PBE predicts that Al1 Ga1 O3 [R3m, No. 160] has a calculated band gap of 0.00 eV. Measurements on Al1 Ga1 O3 (alloy, R-3c) find a band gap of 6.45 eV (film, XPS energy-loss onset).

MACE-MPA-0 (machine-learned potential) predicts that Mg1 Pb1 Se2 [R3m, No. 160] has a cell volume per atom of 33.2 Å3/atom.